Formula	Symmetry	System	expt.	Method	Average volume per atom [Å^3/atom]
tetragonal CoRh2Ti3	P4/mmm	-	-	BEEF-vdW	14.5
tetragonal Ga2Se4Zn	P-42m	-	-	r²SCAN	24.0
Ga2Al2NP3	C2	-	-	GGA-PBEsol	17.4
monoclinic K3Lu3S4Se2	C2/m	-	-	GGA-PBEsol	25.3
Ba3Sc4O9	R-3	-	-	rigid-ion Morse (force field)	14.6
hexagonal MgO2Zn	P6_3mc	at a pressure of 9 GPa	-	GGA-PBEsol	11.2
monoclinic CoTa5	P2/m	-	-	PET-OMat-S (machine-learned potential)	17.0
trigonal CN5Nb6	P-31m	-	-	HSE	10.5
L12 Au3Pt	Pm-3m	-	-	GGA-PBEsol	16.5
hexagonal Al3InSe4	P6_3mc	-	-	CHGNet 0.3.0+D3(BJ) (machine-learned potential)	24.1
Ag9Au	P4/mmm	-	-	EAM (force field)	17.0
BaCaScTaO6	F-43m	-	-	MACE-MPA-0 (machine-learned potential)	13.8
chalcopyrite As2MgSi	-	-	-	GGA-PBEsol	23.4
orthorhombic CsPSSe2	Immm	-	-	PET-OMAD-S (machine-learned potential)	31.7
Al3PSb2	P3m1	-	-	PET-OMAD-S (machine-learned potential)	26.0
tetragonal CdO	I4/m	-	CdO (Fm-3m): volume 12.95 Å³/atom (diffraction)	r²SCAN	19.3
monoclinic BrI3Mg2	Pm	-	-	DFT-LDA	30.6
orthorhombic Al2Fe	Fmmm	-	-	GGA-PBEsol	14.7
skutterudite IrSb3	-	-	volume 24.76 Å³/atom (diffraction)	GGA-PBEsol	24.9
rhombohedral Cl6HgNa2Pb	R3	uniaxial [1-100] strain of +0.75%	-	GGA-PBEsol	26.6
cubic GaY3	Pm-3m	-	-	DFT-LDA	24.3
η-AuSn4	Ccce	-	AuSn4 (Aea2): volume 24.84 Å³/atom (diffraction)	HSE12s	25.4
orthorhombic GeSi2Sn	Fmm2	-	-	GFN1-xTB (tight binding)	25.9
tetragonal BrSbSr2	I4_1/amd	-	-	DFT-LDA	33.2